First-principles data

[DFT-r2SCAN] Ta2N in P-31m: formation energy = -1.03 eV per atom; vs lab value: formation enthalpy -270.7 kJ/mol (298.15 K, combustion bomb calorimetry)